Computed values

With DFT (r2SCAN), we obtain for CaAu5Zn (I-4m2) a Fermi-level density of states g(EF) in the presence of SOC of 0.30 per eV per atom. With r2SCAN+U shifted to the HSE06 gap, we obtain for Mn2ScTaO6 (P21/c) a long-wavelength index of refraction of 2.11, an ion-clamped dielectric constant of 4.45, an index of refraction at 589 nm of 2.16, a Δn(λ → ∞) of 0.033, an optical birefringence at 589 nm of 0.036 and a reciprocal dispersive power of 29. With r2SCAN+rVV10, we obtain for C14H14B2N2NiO8S4 (P-1) an electron effective mass me* at 5° from a of 6.3 m_0 and an electron effective mass me* (9° off the b-axis) of 33 m_0. Calculations on Sr2NiCuSn4 (Amm2) with DFT (r2SCAN) yield a DOS at the Fermi level of 0.39 per eV per atom. Calculations on SrMgBe2H8 (P-3) with r2SCAN shifted to the HSE06 gap yield a direct absorption onset at α = 1 μm⁻¹ of 5.79 eV, a calculated offset of the absorption onset above the band gap of 0.46 eV, a direct absorption onset at α = 10 μm⁻¹ of 5.85 eV, a direct absorption coefficient at 589 nm of 0.00 per μm and an ideal solar cell efficiency η (thickness L = 0.5 μm, direct absorption) of 0.0 %. Calculations on Sc4TiPd5 (P4/mmm) with DFT (r2SCAN) yield a Bader partial charge averaged over Sc sites of 1.59 e, a Bader partial charge averaged over Ti sites of 1.40 e and a Bader partial charge averaged over Pd sites of -1.55 e. With DFT (r2SCAN), we obtain for Sc2Ir5ZnSi2 (P4/mbm) a DOS at the Fermi level of 0.24 per eV per atom. Calculations on Y2SnSe4 (Fd-3m) with r2SCAN+rVV10 yield an Y 4d orbital occupancy per atom of 1.7, a Sn 5s orbital occupancy per atom of 1.9, a Sn 5s-band center vs. VBM (occupied states) of -5.81 eV, a Sn 5p orbital occupancy per atom of 1.6, a Se 4p orbital occupancy per atom of 4.7 and a Se 4p-band center vs. VBM (occupied states) of -2.78 eV. Calculations on ScHfIrAu (P4mm) with DFT (r2SCAN) yield an Au 5d orbital occupancy per atom of 9.5 and an occupied Au 5d band centre relative to EF of -5.31 eV. Calculations on Sr3Cr2MoO9 (P-3m1) with hybrid DFT (HSE06) yield a calculated band-gap energy of 2.40 eV. In experiments on FeSi2 (Cmce), the mean speed of sound is 5.663 km/s (average sound velocity) and the Debye temperature is 630 K (0 K, calorimetric, heat capacity). Calculations on FeSi2 (P4/mmm) with DFT (r2SCAN) (remark: metallic, and in good metals electrons carry most of the heat) yield a K/G of 1.40, a P-wave velocity VP of 8.71 km/s, a shear wave velocity of 5.26 km/s, an average speed of sound of 5.82 km/s, a characteristic Debye temperature Θ of 751 K and a minimum lattice contribution to the thermal conductivity of 2.0 W m-1 K-1. With r2SCAN+rVV10, we obtain for C8H6FKO3 (P21/c) a nearest-neighbour bond length d(H–C) of 1.08 Å, a nearest-neighbour bond length d(C–O) of 1.25 Å, a nearest-neighbour bond length d(C–F) of 1.35 Å and a nearest-neighbour bond length d(K–O) of 2.66 Å. Calculations on Sc3NiAu2 (P4/mmm) with DFT (r2SCAN) yield a shear elastic modulus of 41.2 GPa, a tensile modulus of 111 GPa, a lateral contraction ratio ν of 0.34, a crystal density of 8.97 g/cm^3, a bulk modulus −V(∂P/∂V) of 116 GPa and a universal anisotropy of 0.12. With DFT (r2SCAN), we obtain for SrYB12 (P4/mmm) a shear elastic modulus of 108 GPa, a tensile modulus of 266 GPa, a lateral contraction ratio ν of 0.23, a crystal density of 3.60 g/cm^3, a bulk modulus −V(∂P/∂V) of 167 GPa and a universal anisotropy of 2.2. With DFT (r2SCAN), we obtain for Mg5Zn4Ga (P4/mmm) a Bader volume averaged over Mg sites of 6.4 Å3, a Bader volume averaged over Zn sites of 28.4 Å3 and a Bader volume averaged over Ga sites of 30.4 Å3. Calculations on TiTaSi (Fddd) with DFT (r2SCAN) yield a mean interband ε″ (800–2500 nm) of 31. With r2SCAN+U, we obtain for ScHfV2O6 (P1) a heat of formation of -3.18 eV per atom. With DFT (r2SCAN), we obtain for Sc2CoAl8 (P4/mmm) a heat of formation of -0.48 eV per atom. Calculations on FeCoAl2 (Pmma) with DFT (r2SCAN) yield a second-order elastic constant C44 of 133 GPa, a second-order elastic constant C55 of 45.0 GPa and a second-order elastic constant C66 of 145 GPa. Calculations on La5Ir2AgIn2 (P4/mbm) with DFT (r2SCAN) yield a ρ × λ (worst axis) of 59.9 ×10⁻¹⁶ Ω m². Calculations on CoNiZnAl (P4mm) with DFT (r2SCAN) yield an Al 3p orbital occupancy per atom of 2.6 and an occupied Al 3p band centre relative to EF of -4.38 eV. With DFT (r2SCAN), we obtain for Sr2NiPt4Ga3 (P-4m2) a Ni 3d orbital occupancy per atom of 8.9, an occupied Ni 3d band centre relative to EF of -1.41 eV, a Pt 5d orbital occupancy per atom of 9.1, an occupied Pt 5d band centre relative to EF of -3.60 eV, a Ga 4s orbital occupancy per atom of 1.4 and an occupied Ga 4s band centre relative to EF of -6.85 eV. With DFT (r2SCAN), we obtain for LaNi2Ga (R-3m) a heat of formation of -0.51 eV per atom. Calculations on KNbI3Cl3 (R3m) with r2SCAN+rVV10 yield a Bader partial charge averaged over K sites of 0.90 e, a Bader partial charge averaged over Nb sites of 2.15 e, a Bader partial charge averaged over I sites of -0.43 e and a Bader partial charge averaged over Cl sites of -0.58 e.